Computed values

Si₂SO₃ in No. 5 by r2SCAN → ε_∞ (isotropic average) 2.739, isotropically averaged refractive index n(λ → ∞) 1.655
Hf2InO in R3m by HSE06 → DOS near E_F (about ±0.2 eV) 0.489 states/eV per atom, ⟨v_F⟩ 3.667 10⁵ m/s
CuMgPtSb in F-43m by HSE06 → average volume per atom 17 Å³/atom
Hf₃In₂Al in No. 123 by HSE06 → lowest optical phonon frequency at Γ (imaginary shown as negative) 63.75 1/cm
NaO₂F₂ in No. 12 by PBEsol → calculated density 2.339 g/cm³, mean NN distance 1.726 Å, unit-cell edge length a 5.757 Å, cell length b 3.635 Å, lattice constant c 6.331 Å, conventional unit cell angle β 94.83 degrees
baddeleyite-type TaNO, biaxial ε_∥ = -1%, (001) plane by r2SCAN → average volume per atom 11 Å³/atom [measured: unstrained TaNO (P21/c): volume = 10.76 Å³/atom (diffraction)]
RhPS in P213 by HSE06 → average volume per atom 15 Å³/atom
Ag₃Pt₅ in No. 38 by r2SCAN (remark: without LO-TO splitting) → highest Γ-point phonon frequency 198 1/cm
ordered Al₁.₅Ga₀.₅Se₃ in No. 8 by PBEsol → polycrystalline longitudinal elastic wave velocity v_l 3.463 km/s, shear sound speed (polycrystalline) 1.987 km/s, elastic-constant Debye temperature T_D 218.3 K
MoN in No. 194, biaxial ε_∥ = +2.4%, (101̄0) plane by PET-OMAD-S (machine-learned potential) → lowest optical phonon frequency at Γ (imaginary shown as negative) 103.0 1/cm
RbScPH in No. 186 by mBEEF → conduction-band effective mass 1.55 mₑ
In₂Ga₅N₇ in No. 119 by HSE06 → calculated minimum direct band gap 1.871 eV
Cd₄Al₃GaAs₄O₄ in No. 1, keeping the Mg₄Al₃GaAs₄O₄ lattice by HSE06 → calculated electronic band gap 1.3 eV
ZnGa₂STe₂Se in No. 1, +1.6% biaxial (100) strain at constant perpendicular cell length by PBEsol (remark: without LO-TO splitting) → highest Γ-point phonon frequency 304 1/cm
Pd₃Al in No. 221, keeping the Pd₃In lattice by HSE06 → lowest optical phonon frequency at Γ (imaginary shown as negative) 70.82 1/cm
TaRuCo in No. 194, pressurized to 3 GPa by SG4 → DOS near E_F (about ±0.2 eV) 0.647 states/eV per atom
Al5PSb4 in R3m, at 3 GPa by r2SCAN → lowest optical phonon frequency at Γ (imaginary shown as negative) 40.01 1/cm, lattice thermal conductivity at room temperature, averaged over x, y and z 27.30 W/m-K, κ_lat ⊥ c at room temperature 29.64 W/m-K, mean κ_lat of the monoisotopic crystal at room temperature 27.75 W/m-K
CoNiB2 in Amm2 by PET-OMat-S (machine-learned potential) → Hill-averaged shear modulus G_H 121.5 GPa, Young's modulus (Voigt–Reuss–Hill average) 317.7 GPa, ν (Hill average) 0.308, polycrystalline longitudinal elastic wave velocity v_l 7.743 km/s, shear sound speed (polycrystalline) 4.078 km/s, elastic-constant Debye temperature T_D 681.2 K
TiHfV₂N₄ in No. 156 by PET-OMat-S (machine-learned potential) → formation energy per atom -1.4 eV atom⁻¹
OsAsSb in Pmn21 by r2SCAN (remark: doubtful) → harmonic mean of the directional hole effective masses 0.716 mₑ
Ta₆C₅ in No. 12 by N12 → DOS near E_F (about ±0.4 eV) 0.312 states/eV per atom
Fr₂ZnF₅ in No. 123 by r2SCAN (remark: without LO-TO splitting) → highest Γ-point phonon frequency 470 1/cm
ScZn3InO6 in R3m by PBEsol (remark: without LO-TO splitting) → highest Γ-point phonon frequency 727 1/cm
BaSr₂La in No. 123 by r2SCAN → elastic stiffness coefficient c13 11.51 GPa, elastic stiffness coefficient c33 15.43 GPa, elastic stiffness coefficient c44 12.50 GPa, ν (Hill average) 0.276, polycrystalline longitudinal elastic wave velocity v_l 2.561 km/s, shear sound speed (polycrystalline) 1.424 km/s
CsCaN3O6 in R3 by PBEsol → ε(0) 6
SnGe₅Se₅Te in No. 156 by HSE06 → calculated minimum direct band gap 0.793 eV
MgTi₂Cu₃ in No. 123, keeping the MgTi₂Pd₃ lattice by r2SCAN → net spin moment 0.3 μ_B/atom
Ca₃WO₆ in No. 12, +3% [100] uniaxial strain, lateral dimensions fixed by r2SCAN → mean NN distance 2.047 Å, minimum first-shell coordination distance d_min of O 1.931 Å, maximum first-shell bond length around oxygen 1.932 Å
ordered Hf₀.₅Ti₀.₅Se₂ in No. 10 by HSEsol → calculated minimum direct band gap 0.558 eV
PbZnSSe in P63mc, at 1 GPa by rVV10 → average volume per atom 26 Å³/atom
Cs₂NaAlBr₃F₃ in No. 42 by r²SCAN+D3(BJ) → ε_∞ (isotropic average) 2.526, isotropically averaged refractive index n(λ → ∞) 1.589
GaAl₂As₃ in No. 119, under uniaxial strain of -1% in the [001] direction by r2SCAN → mean strain normal to the load axis 0.319 %